Computed values

We ran PW91 on tetragonal HfZr$_{3}$O$_{8}$ (space group #115) (remark: doubtful) and found that its hole mass (harmonic mean over directions) is 1.562 m_e. We ran MACE-MPA-0 (machine-learned potential) on Ge2STe (space group Pm) (+1% biaxial strain in the (001) plane) and found that its volume is 26 Å³/atom. We ran PBE+SOC on tetragonal strontium titanate (space group #99) and found that its hole mass (harmonic mean over directions) is 1.106 m_e. When α-quartz silica (-1.2% uniaxial strain along [0001]) is calculated with GGA-PBE, the energy relative to the unstrained cell is 0.655 meV/atom and the uniaxial stress, positive in tension is -1.069 GPa. We ran PBE+D3 on a sheet of In$_{4}$Ga$_{2}$Se$_{5}$S and found that its mean electron effective mass is 0.19 m_e. When tetragonal InGaN$_{2}$ (space group #115) is calculated with revPBE+D3(BJ), the theoretical band gap is 0.3 eV. Experiment gives In0.5Ga0.5N (alloy, wurtzite, P63mc) a band gap of 1.75 eV (film, 295 K, optical absorption). When rhombohedral chromium tribromide (-1.5% biaxial strain in the (0001) plane, other dimensions held) is calculated with vdW-DF-C09 (remark: doubtful), the mean electron effective mass is 1.65 m_e. We ran DFT-LDA on orthorhombic MnFe$_{2}$ (space group #65) (+1.5% biaxial strain in the (001) plane) and found that its theoretical band gap is 0.0 eV. When orthorhombic TiTaNbN$_{3}$ (space group #44) is calculated with LAK, the formation energy is -1.3 eV/atom. We ran LDA+SOC on HgIn (space group R-3m) (+2.4% biaxial strain in the (0001) plane) and found that its density of states within about 0.2 eV of the Fermi level is 0.459 states/eV per atom and its mean Fermi velocity is 12.05 10⁵ m/s. When orthorhombic Lu$_{4}$CoSn$_{8}$ (space group #25) (+0.5% biaxial strain in the (001) plane) is calculated with GGA-PBEsol, the density of states within about 0.4 eV of the Fermi level is 0.499 states/eV per atom, the energy relative to the unstrained cell is 0.431 meV/atom and the mean in-plane stress, positive in tension is 0.627 GPa. When antifluorite magnesium stannide (space group #225) (at 0.5 GPa) is calculated with GGA-PBEsol, the volume is 25 Å³/atom. Experiment gives Mg2Sn (Fm-3m) at ambient pressure a volume of 25.73 Å³/atom (diffraction).